TiSi(100) (Cmmm), 10.9 Å thick film; GGA-PBE; surface formation energy 1.6 J/m²
ordered Ba₀.₅Ca₀.₅F₂ (R3̄m); GGA-PBEsol; lattice constant a 4.130 Å; lattice parameter c 19.96 Å; density ρ 4.282 g/cm^3; mean nearest-neighbour distance 2.407 Å; mean nearest-neighbour (NN) distance of barium for a coordination number of 8 2.613 Å
ordered Cd₀.₅Zn₀.₅SiO₃ (R3), neutral interstitial Si (Siᵢ), supercell size: 40 atoms; HSE06@PBE; calculated widest gap in the density of states around EF 1.890 eV; calculated energy separation between the highest filled and lowest empty states 1.474 eV
YSc4N5 (I4/mmm), (110) surface, 4.6 Å film; PW91; calculated energy band gap 0.3 eV
Ga2NP (P3m1); PET-OMAD-S (machine-learned potential); V/N 15 Å^3/atom
Sb₂S₃ (R3̄m); PET-MAD-S 1.6+D3(BJ) (machine-learned potential); V/N 24 Å^3/atom; vs measured: Sb2S3 (Pnma): volume = 24.33 Å³/atom (225 K, diffraction)
Y₂Sc₃N₅ (Immm), Si incorporated on the N sublattice (Si(N)) (next to 4 Sc and 2 Y), 1 out of 15; GGA-PBEsol (remark: doubtful: the moment doesn't fit the electron count, so bands are partly filled on this k-mesh); calculated energy separation between the highest filled and lowest empty states 0.000 eV
Si₃GeSn₂ (P3m1), neutral Si-on-Sn antisite defect (Si(Sn)) (next to 3 Ge and 1 Si), 24-atom cell, chemical potentials of the pure elements; DFT-LDA (remark: doubtful: it includes the strain energy of another functional's geometry); formation enthalpy 0.1 eV